Lattice constant c, by material and method

MgGa2 (P63/mmc): calculated: r²SCAN 6.907 Å | expt.: 6.982 Å (diffraction)
Li13Sn5 (P-3m1): calculated: r²SCAN 17.03 Å | expt.: 17.12 Å (trigonal)
SrAu2Ge2 (I4/mmm): calculated: r²SCAN 10.53 Å | expt.: 10.35 Å (ThCr2Si2 type, X-ray diffraction)
CeRh3B2 (P6/mmm): calculated: GGA-PBEsol 3.072 Å | expt.: 3.085 Å (diffraction); 3.09 Å (diffraction)